Calculated properties

We ran vdW-DF-C09 on a sheet of CoTe2 (P-3m1) (3 layers) and found that its computed bandgap energy is 0.00 eV. Experiment gives bulk CoTe2 (Pnnm) a band gap of 0 eV (a metal, no gap).

We ran HSE06@PBE on Al1 Ga3 P4 (Pmm2) and found that its computed bandgap energy is 2.33 eV.

When a Cu1 Ir1 Ni2(110) slab (Pmmm) (6.3 Å thick) is calculated with DFT-PBEsol, the computed bandgap energy is 0.00 eV.

When a Ga1 In1 P1 Sb1(112̄0) slab (R3m) (6.3 Å thick) is calculated with DFT-PBEsol (remark: doubtful: the gap is so narrow that the bands may be crossed or inverted), the computed bandgap energy is 0.07 eV.

We ran PBE0@PBE on a sheet of Mo4SeS3Te4 and found that its computed bandgap energy is 2.44 eV.

We ran GW (G0W0 from PBEsol) on AlBN2 (P-6m2) and found that its computed bandgap energy is 4.50 eV.

We ran DFT-PBE on a sheet of NbSeSI2 and found that its computed bandgap energy is 1.40 eV.

When O4 Ti1 V1 (Cmmm) is calculated with LAK, the computed bandgap energy is 0.00 eV.

When the (001) surface of CsAgCl2 (Cmcm) (11.6 Å film) is calculated with HSE06@PBE, the computed bandgap energy is 4.20 eV. In experiments on bulk CsAgCl2 (Cmcm), the band gap is 4.17 eV (powder, UV-vis absorption).

When a two-dimensional structure of Ge1 Sb4 Sn1 Te8 (Cm) (layer count 2) is calculated with DFT-PBEsol, the computed bandgap energy is 0.00 eV.

When an Ag1 Ni1 Sn2(101̄0) slab (P3̄m1) (10.8 Å thick) is calculated with WC, the computed bandgap energy is 0.00 eV.

We ran WC on Ca6 Ge2 O1 S1 (C2/m) and found that its computed bandgap energy is 0.59 eV.

When Cd2 Se1 Te1 (Pmn2₁) is calculated with DFT (LDA) (remark: doubtful: the gap is so narrow that the bands may be crossed or inverted), the computed bandgap energy is 0.11 eV.

We ran HSE06+D4 on an As1 Bi1 Ga1 In1(112̄0) slab (R3m) (11.0 Å thick) and found that its computed bandgap energy is 0.85 eV.

When an Al2 As3 Ga1(010) slab (Imm2) (18.3 Å thick) is calculated with HSE06@PBE, the computed bandgap energy is 1.61 eV.

When geikielite (MgTiO3) (R-3) is calculated with DFT-r2SCAN, the computed bandgap energy is 4.03 eV. As measured, it has a band gap of 3.7 eV (298 K).

When HT-LiCoO₂ is calculated with DFT-r2SCAN, the computed bandgap energy is 1.79 eV.

When a Ru2 Ta1 Ti1(100) slab (Pmma) (4.4 Å thick) is calculated with DFT-PBEsol, the computed bandgap energy is 0.00 eV.

We ran HSE06@PBE on a sheet of Sb4Se3Te3 (Cm) (1 layer) and found that its computed bandgap energy is 1.00 eV. When bulk Sb2Se1.5Te1.5 (alloy) is measured, the optical gap is 0.09 eV (optical properties).

We ran HSE06@PBE on K2NaAlAsP (Ima2) and found that its computed bandgap energy is 1.93 eV.

When Al4 O10 Si1 Sn1 (Amm2) is calculated with DFT-PBEsol, the computed bandgap energy is 3.69 eV.

When the (100) surface of HfO2 (Pca21) (7.8 Å film) is calculated with SCAN, the computed bandgap energy is 4.54 eV. When bulk HfO2 (phase not stated) is measured, the band gap is 5.6 eV.

When the (001) surface of NiAl (Pmmn) (10.2 Å film) is calculated with DFT-PBE, the computed bandgap energy is 0.00 eV. Experimentally, bulk NiAl (CsCl structure, Pm-3m) has a band gap of 0 eV (metallic, no gap).

When Al3PAsSb (Cm) is calculated with DFT-PBEsol, the computed bandgap energy is 0.79 eV.

When a Mg1 Se2 Zn1(112̄0) slab (P3m1) (4.1 Å thick) is calculated with DFT-PBE, the computed bandgap energy is 2.89 eV.

When the (110) facet of galena (PbS) (4.2 Å thick) is calculated with DFT-PBE, the computed bandgap energy is 1.75 eV. In experiments on bulk PbS (Fm-3m), the band gap is 0.4 eV (298 K).

When Hf2 O8 Si1 Ti1 (P2) is calculated with PBE0, the computed bandgap energy is 5.09 eV.

When MoSeS (C2/m) is calculated with DFT-r2SCAN, the computed bandgap energy is 0.86 eV. In the lab, MoSeS (P3m1) shows an optical gap of 1.78 eV (film, 1 layer, 0 K, photoluminescence of the neutral exciton).

When a chalcopyrite CuGaSe₂(110) slab (I4̄2d) (7.9 Å thick) is calculated with DFT-PBE, the computed bandgap energy is 1.17 eV. As measured, bulk CuGaSe2 (chalcopyrite, I-42d) has a band gap of 1.7 eV (298 K).

When an Al1 Ga1 In1 P3(112̄0) slab (P3m1) (8.0 Å thick) is calculated with HSE06@PBE, the computed bandgap energy is 2.09 eV.

When the (110) surface of chalcopyrite CdGeAs2 (I-42d) (6.3 Å film) is calculated with PBEsol+D3(BJ), the computed bandgap energy is 0.50 eV. Experimentally, bulk CdGeAs2 (I-42d) has a band gap of 0.53 eV.

We ran revPBE on Ga1 In1 O3 (R3c) and found that its computed bandgap energy is 1.37 eV. Experimentally, Ga1 In1 O3 (β-Ga2O3 type, C2/m) has a band gap of 3.3 eV (approximate).